First-principles data

Q: What does GGA-PBEsol give for a (001)-oriented surface of SnCuAg (I4/mmm) (6.3 Å thick film)?
A: The γ$_{surf}$ is 0.56 J m⁻².

Q: What does GGA-PBEsol give for Fe$_{3}$Re (P6$_{3}$/mmc)?
A: The length of lattice vector a is 5.028 angstrom, the c is 4.007 angstrom, the crystal density is 13.39 g cm⁻³, the mean distance to the closest neighbouring atom is 2.462 angstrom and the min. internuclear distance is 2.450 angstrom.

Task: estimate the PBEsol+U result for a (110)-oriented surface of ordered Mg$_{0.5}$Zn$_{0.5}$O (P4/mmm) (4.3 Å thick film).
Answer: electron affinity 3.38 eV

Task: estimate the SevenNet-l3i5 (machine-learned potential) result for SnZr$_{2}$GeO$_{8}$ (P2/m).
Answer: cell volume per atom 12.3 Å^3/atom

Q: What does GFN1-xTB (tight binding) give for Al$_{4}$GaInAs$_{6}$ (C222)?
A: The cell volume per atom is 22.6 Å^3/atom.

Q: What does RPBE give for a (110)-oriented surface of tetrataenite (FeNi) (8.8 Å thick film)?
A: The magnetization M is 1.71 μB per atom.

Q: What does GGA-PBEsol give for the (111) surface of Cs2IrCl6 (Fm-3m) (5.8 Å film)?
A: The workfunction is 5.58 eV.

Q: What does GGA-PBE give for Zn substituting for Al in CuAlGe2P4 (I-4) (1 in 4)?
A: The calculated maximum gap around the Fermi energy is 0.751 eV and the calculated electronic gap between occupied and empty levels is 0.000 eV.

Q: What does GGA-PBE give for Pb$_{2}$Ba$_{3}$Ge$_{7}$ (C2/m) (remark: doubtful)?
A: The density of states N(E) averaged over approximately E$_{F}$ ± 0.4 eV is 0.491 states/eV per atom.

Task: estimate the PBE+D3(BJ) result for a free-standing 2D crystal of VZrHfTe$_{6}$ (Cm) (1-layer).
Answer: workfunction 4.86 eV

Task: estimate the GGA-PBE result for a (10$\bar{1}$0)-oriented surface of Hf$_{2}$CO (R$\bar{3}$m) (5.6 Å thick film).
Answer: mean distance to the closest neighbouring atom 2.116 angstrom, film thickness measured between the outermost atomic centers 4.625 angstrom and min. internuclear distance 2.071 angstrom

Q: What does PBE+D3(BJ) give for Sn3S2Se4 (Cm)?
A: The length of lattice vector a is 19.64 angstrom, the b is 3.785 angstrom, the c is 5.950 angstrom, the crystal density is 5.526 g cm⁻³, the mean distance to the closest neighbouring atom is 2.655 angstrom and the cell angle beta (conventional cell) is 90.02 °.

Task: estimate the HSE06@PBE result for the (010) surface of BaAg2SnSe4 (I222) (7.7 Å film).
Answer: calculated band gap 2.44 eV
Experimentally, bulk BaAg2SnSe4 (orthorhombic, I222) has a band gap of 1.42 eV.

Task: estimate the r²SCAN result for a (11$\bar{2}$0)-oriented surface of wurtzite cadmium(II) telluride (11.7 Å thick film).
Answer: γ$_{surf}$ 0.24 J m⁻²

Q: What does GGA-PBEsol give for rock-salt lutetium monobismuthide (Fm$\bar{3}$m)?
A: The length of lattice vector a is 6.132 angstrom.
When it is measured, a = 6.16 Å.

Q: What does PBE0@PBE give for a free-standing 2D crystal of Ga$_{3}$AlTe$_{2}$Se$_{2}$ (remark: doubtful)?
A: The electron affinity is 2.99 eV.

Q: What does HSE06@PBE give for the (001) surface of SrTe2 (Pa-3) (7.9 Å film)?
A: The calculated band gap is 2.37 eV.

Task: estimate the GGA-PBEsol result for the $\mathrm{Ta_{Mo}}$ defect (site 1 of 2) in ordered W$_{0.5}$Mo$_{0.5}$N (P3m1) (x_Ta = 12.5%).
Answer: length of lattice vector a 2.840 angstrom, c 11.43 angstrom, average bond length at the dopant site (6 nearest neighbors) 2.151 angstrom and atomic volume change ΔΩ/Ω$_{0}$ 0.468 %

Q: What does HSE06@PBE give for a (10$\bar{1}$0)-oriented surface of zincite (zinc(II) oxide) (8.4 Å thick film)?
A: The electron affinity is 4.66 eV.
As measured, it has an electron affinity of 4.6 eV ((10-10) face).

Task: estimate the GGA-PBE result for a (110)-oriented surface of ZnAgPt$_{2}$ (P4/mmm) (8.1 Å thick film).
Answer: γ$_{surf}$ 1.37 J m⁻²

Task: estimate the MEAM (force field) result for a neutral Pd interstitial in Pd (Fm-3m) (27-atom cell, from the pure elements).
Answer: formation enthalpy 7.10 eV

Task: estimate the PBE0@PBE result for a (110)-oriented surface of rock-salt NaCl (Fm$\bar{3}$m) (18.1 Å thick film).
Answer: electron affinity 1.33 eV
Experimentally, NaCl (rock salt, Fm-3m) has an electron affinity of 0.5 eV (single crystal, from lowering of Na work function at Na colloids in NaCl, photoconductivity versus photoemission threshold).

Q: What does GGA-PBEsol give for the (110) surface of Nb2Cr2CN (P4mm) (8.6 Å film)?
A: The γ$_{surf}$ is 2.15 J m⁻².

Q: What does PBE+D3(BJ) give for a free-standing 2D crystal of TaSe$_{2}$ (tantalum(IV) selenide) (P6$_{3}$/mmc) (1-layer)?
A: The ΔE$_{f}$ is -0.69 eV per atom.

Task: estimate the LDA result for a neutral Ge vacancy (site 5 of 7) in SiGe7 (Cm) (32-atom cell, Ge-rich) (remark: doubtful: it includes the strain energy of another functional's geometry).
Answer: formation enthalpy 2.56 eV

Q: What does GGA-PBE give for AlInNSb (P3m1) (remark: doubtful)?
A: The mean Fermi speed is 4.031 10⁵ m/s.

Q: What does RPBE give for a (11$\bar{2}$0)-oriented surface of GaHf (P$\bar{6}$m2) (6.2 Å thick film)?
A: The workfunction is 3.15 eV.

Q: What does GGA-PBE give for the (001) surface of W2MoSi6 (C2/m) (8.9 Å film)?
A: The γ$_{surf}$ is 2.70 J m⁻².

Q: What does MACE-MPA-0 (machine-learned potential) give for the neutral $\mathrm{V_{Zr}}$ defect in ZrHfCN (R3m) (relative to the pure elements, supercell of 28 atoms)?
A: The formation enthalpy is 4.98 eV.

Q: What does GGA-PBE give for a (010)-oriented surface of Al$_{2}$Pt$_{2}$Co (Imm2) (3.7 Å thick film)?
A: The density of states N(E) averaged over approximately E$_{F}$ ± 0.2 eV is 0.739 states/eV per atom.

Q: What does PET-OMat-S (machine-learned potential) give for V$_{2}$Ti$_{4}$ZrHfSi$_{8}$ (Cmmm)?
A: The Hill shear modulus is 47.22 GPa, the Young's modulus (Voigt–Reuss–Hill average) is 126.5 GPa, the ω$_{max}$(Γ) of the simulation cell is 400.7 1/cm, the Poisson's ratio from the Hill-averaged bulk and shear moduli is 0.339, the longitudinal sound velocity v$_{l}$ (polycrystalline) is 5.981 km/s and the transverse elastic wave velocity in the polycrystal is 2.951 km/s.

Task: estimate the r²SCAN result for a (100)-oriented surface of Zn$_{3}$SSe$_{2}$ (Cmc2$_{1}$) (11.7 Å thick film).
Answer: γ$_{surf}$ 0.39 J m⁻²